| Crystal | Symmetry | Method | Result | experiment |
|---|---|---|---|---|
| corundum-type Ti2O3 | R-3c | HSE06+D3 | spin moment of Ti 0.56 μB | - |
| potassium magnesium carbonate | R-3m, no. 166 | B3LYP | bulk modulus 54 GPa | bulk modulus = 57 GPa (single crystal, synchrotron single-crystal XRD in a diamond-anvil cell) |